Computed values

Crystal  Space group  Method  Remark  Formation energy [eV per atom]  experiment
cesium potassium lithium oxide CsKLi₂O₂  Cm  r2SCAN+D3(BJ)  -  -1.56  -
magnesium scandium gold boride Mg₂Sc₂Au₄B  I4/mmm  HSE06  -  -0.35  -
BPTi₂  P6₃/mmc  PET-OMAD-S (machine-learned potential)  -  -0.89  -
Mo-Rh-Pt compound Mo₂RhPt  P4/mmm  HSE06  doubtful: it includes the strain energy of another functional's geometry  -0.29  -
Hf-Ga-Al compound HfGaAl₂  P4/mmm  HSE06  -  -0.40  -
TaV₂ Laves phase  Fd3̄m  LAK  doubtful: it includes the strain energy of another functional's geometry  -0.12  -
Ta-Ti-V-Co compound Ta₆TiVCo₄  Amm2  r2SCAN-L  -  -0.18  -
zirconium gallium phosphide Zr₂GaP  R3̄m  LDA  doubtful: it includes the strain energy of another functional's geometry  -1.01  -
lithium hexafluorotitanate  P3̄1m  RPA@r2SCAN  -  -3.36  -
As₂In₃LiTe₂  P4̄m2  optB86b-vdW  doubtful: it includes the strain energy of another functional's geometry  -0.38  -
YIr  P63/mmc  HSE06  doubtful: it relaxed to a cell whose proportions differ from the given one's by over 8%  -0.80  YIr (Pm-3m): formation enthalpy -132 kJ/mol (powder, direct synthesis calorimetry at 1473 K)
aluminium monoxycarbide  R3̄m  PBEsol  -  -1.29  -
B₇N₅P₂  I4̄m2  LDA  doubtful: it includes the strain energy of another functional's geometry  -0.85  -
Au2CuAl  P4/mmm  HSE06  doubtful: it includes the strain energy of another functional's geometry  -0.28  -
Rb2SnH6  Fm-3m  HSE06  doubtful: it includes the strain energy of another functional's geometry  -0.01  -
Mg2HfZrPt4  P4/mmm  r2SCAN  -  -1.05  -
magnesium yttrium oxide MgY₃O  Pm3̄m  HSE06  -  -1.25  -
YSc3Pt4Sb4  P-43m  PBEsol  -  -1.19  -
Mg-Ti-Zn compound MgTi₂Zn  P4mm  r2SCAN  -  -0.08  -
AlGa₄PSb₄  R3m  SevenNet-0 (machine-learned potential)  -  -0.17  -
Ag-Au-Al compound Ag₃AuAl₄  I4mm  PET-OMAD-S (machine-learned potential)  -  -0.17  -
HfZrZn2  P4/mmm  SCAN+rVV10  -  -0.33  -
lanthanum palladium gallium silicide LaPdGa₂Si  I4mm  r2SCAN  -  -0.80  -
In2GaN3  P3m1  PET-OMat-S (machine-learned potential)  -  -0.08  -
Si5GeSn4  I-4m2  PBEsol+D3(BJ)  -  0.15  -
LuScNb2O8  Cm  r2SCAN+D3(BJ)-ATM  -  -3.35  -
Ag2HgSnS2Te2  Fmm2  HSE06  -  -0.25  -
cesium rubidium lithium sulfide CsRbLi₂S₂  P4mm  HSE06  -  -1.28  -
AsGd₂N  P4/mmm  PET-OMat-S (machine-learned potential)  -  -1.18  -
Sr-Al-Pd-Ga compound SrAlPd₂Ga  I4̄m2  rVV10  -  -0.68  -
Sr-Ni-Au compound SrNiAu₂  R3m  N12  -  -0.23  -
gallium aluminum antimonide Ga₄Al₃Sb₇  R3m  TM  doubtful: it includes the strain energy of another functional's geometry  -0.06  -